Within HSEsol, TiS3 (space group P2_1/m) is found to have a volume per atom of 18 Å3/atom. Experimentally, it has a volume of 18.12 Å³/atom (293 K, diffraction).